1. hexagonal Be₂B₃N₇ (P-62m): hybrid DFT (HSE06) calculated bandgap energy 2.2 eV
2. Na2ZnPbSn4 (Cc): hybrid DFT (HSE06) calculated bandgap energy 0.6 eV
3. orthorhombic DyCsSb₂Te₅ (Pnma): hybrid DFT (HSE06) (remark: 4f levels left out) calculated bandgap energy 0.9 eV
4. rocksalt AgI: hybrid DFT (HSE06) calculated bandgap energy 1.9 eV; vs expt.: AgI (phase not stated): band gap 2.82 eV
5. Nb2Ge (P4/nmm): DFT (PBEsol) calculated bandgap energy 0.0 eV; vs expt.: Nb2Ge (phase not stated): band gap 0 eV (a metal, no gap)
6. Ca2MnO4 (I41/acd): r2SCAN+U calculated bandgap energy 1.6 eV
7. orthorhombic NbKO₂F₂ (Ama2): DFT (r2SCAN) calculated bandgap energy 2.9 eV
8. La3Ga3Al2O12 (Ia-3d): hybrid DFT (HSE06) calculated bandgap energy 5.0 eV
9. orthorhombic V₂ZrCrO₆ (Ibca): hybrid DFT (HSE06) calculated bandgap energy 1.2 eV
10. monoclinic AlGaS₃ (Cc): DFT (r2SCAN) calculated bandgap energy 2.8 eV
11. cubic W₂Al₃Na₃O₁₂ (Ia-3d): hybrid DFT (HSE06) calculated bandgap energy 4.6 eV
12. orthorhombic AuTlS (Cmcm): DFT (r2SCAN) calculated bandgap energy 0.8 eV
13. monoclinic Zn₂Mg₄Sr₃N₆ (C2/m): DFT (r2SCAN) calculated bandgap energy 1.9 eV
14. tetragonal GaCuGe₂N₄ (I-4): r2SCAN+rVV10 calculated bandgap energy 0.5 eV
15. cubic Bi₃K (Pm-3m): r2SCAN+rVV10 calculated bandgap energy 0.0 eV
16. rhombohedral NbTiCd₂O₆ (R-3): hybrid DFT (HSE06) calculated bandgap energy 3.0 eV
17. monoclinic CdCs₂GeTe₄ (C2/c): hybrid DFT (HSE06) calculated bandgap energy 1.3 eV
18. orthorhombic Sc₄SiS₂ (Cmcm): DFT (r2SCAN) calculated bandgap energy 0.0 eV
19. monoclinic Ta₃Rh₅Sm₅Na₃O₂₄ (P2₁/m): hybrid DFT (HSE06) (remark: 4f levels left out) calculated bandgap energy 2.4 eV
20. orthorhombic SnPtS (Pca2₁): hybrid DFT (HSE06) calculated bandgap energy 1.0 eV
21. monoclinic PbSe₄ (P2₁): r2SCAN+rVV10 calculated bandgap energy 1.1 eV
22. 3R-WSe₂: r2SCAN+rVV10 calculated bandgap energy 1.2 eV; vs expt.: WSe2 (P63/mmc): band gap 1.22 eV (indirect)
23. orthorhombic Ga₂HgTe₄ (P2₁2₁2₁): G0W0 with spin-orbit coupling calculated bandgap energy 1.2 eV
24. tetragonal Be₇ZnCd₂Te₁₀ (P-4m2): hybrid DFT (HSE06) calculated bandgap energy 2.3 eV
25. CsRbMgGeTe4 (C2): r2SCAN+rVV10 calculated bandgap energy 1.5 eV
26. chalcopyrite ZnSiSb₂: hybrid DFT (HSE06) calculated bandgap energy 1.2 eV
27. Ba2Hf2Ge3O12 (P212121): hybrid DFT (HSE06) calculated bandgap energy 5.9 eV
28. trigonal NaScSe₂O₆ (P-3): hybrid DFT (HSE06) calculated bandgap energy 5.5 eV; vs expt.: NaScSe2O6 (Pnma): optical gap 5.5 eV (298 K, UV-vis diffuse reflectance)
29. monoclinic Tl₂SiTe₃ (P2₁/c): hybrid DFT (HSE06) calculated bandgap energy 1.0 eV
30. trigonal TcCuO₄ (P3₁21): r2SCAN+U calculated bandgap energy 1.6 eV
31. pyrite-type NiAs₂ (Pa-3): hybrid DFT (HSE06) calculated bandgap energy 0.0 eV; vs expt.: NiAs2 (β, rammelsbergite, marcasite type, Pnnm): band gap 0.05 eV (ceramic, approximate thermal gap from 400-500 K data, sintered sample, resistivity versus temperature)
32. GeSi2O6 (P212121): G0W0 with spin-orbit coupling calculated bandgap energy 8.3 eV